Simulation summary

Compound, Symmetry, Case, experimental value, Functional, Remark, Theoretical bandgap [eV]
orthorhombic Rb2BeO2, "Ibam, #72", -, -, HSE06 hybrid DFT, -, 3.37
cubic ZnO, "F-43m, #216", (110) in-plane biaxial strain of +1.6%, "unstrained ZnO (zinc blende, F-43m): band gap = 3.27 eV", DFT (PBEsol), -, 0.54
tetragonal BaSr2Ca2Mg, "I-4m2, #119", -, -, HSE06 hybrid DFT, -, 0.00
stannite Cu2ZnSiTe4, "I-42m, #121", "under uniaxial strain of +1.5% in the [110] direction, other dimensions fixed", "unstrained Cu2ZnSiTe4 (stannite, I-42m): band gap = 1.47 eV (300 K, direct)", B3LYP, -, 1.17
tetragonal Sc2ZrN3, "I4/mmm, #139", -, -, HSE06 hybrid DFT, -, 0.00
Pt6AgSb, Fm-3m, on the lattice of Pt6CuSb, -, HSE06 hybrid DFT, -, 0.00
monoclinic Ca2LaTaO6, "C2/m, #12", "[100], [010] shear strain component = +3.38%", -, DD-r²SCANH+SOC, -, 5.96
antiperovskite K3AuO, -, -, -, B1WC, -, 1.57
tetragonal Na2AgAsS4, "I-4, #82", -, -, DSH, -, 3.15
rhombohedral LiSrP, "R-3m, #166", -, -, GW (G₀W₀@r²SCAN), -, 2.29
orthorhombic RbPS3, "Immm, #71", -, -, revPBE0, -, 3.76
trigonal SrSn2Te3, "P-3m1, #164", keeping the CaSn2Te3 lattice, -, rev-vdW-DF2, -, 0.62
orthorhombic ordered Na0.5Li0.5Cl, "Amm2, #38", -, -, HSE06 hybrid DFT, -, 6.40
Zr2CoNi, P21/m, -0.5% biaxial strain in the (001) plane, -, HSE06 hybrid DFT, -, 0.00
monoclinic MnSbO2I, "P2_1/m, #11", -, -, r²SCAN0, not the ground state, 3.79
rhombohedral KTaO3, "R-3, #148", -, KTaO3 (Pm-3m): band gap = 3.5 eV (n-type), HSE06 hybrid DFT, -, 6.23
Ba2SbBr, R-3m, -, -, r2SCAN meta-GGA, -, 1.25
rhombohedral Cs4ZnP2, "R-3m, #166", "biaxially strained by +1.6% in the (0001) plane, cell otherwise fixed", -, HSE06 hybrid DFT, -, 1.40
orthorhombic AgCNS, Pnnm, -, "AgCNS (C2/c): band gap = 3.4 eV (powder, nanostructure, diffuse reflectance)", HSE06 hybrid DFT, -, 3.55
tetragonal ordered Hf0.5Zr0.5O2, "I4_1/a, #88", -, -, DFT (PBEsol), -, 4.23
rhombohedral NaAlHf2O6, "R3, #146", -, -, GW (G₀W₀@HSE06), -, 7.63
orthorhombic ordered WSi1.75Ge0.25, "Imm2, #44", -, -, DFT (PBEsol), -, 0.00
hexagonal Zr3Pt2PdZn3, "P-62m, #189", -, -, OFR2, -, 0.00
Ta3MoSnP3, Amm2, on the lattice of Ta3MoAsP3, -, HSE06 hybrid DFT, -, 0.00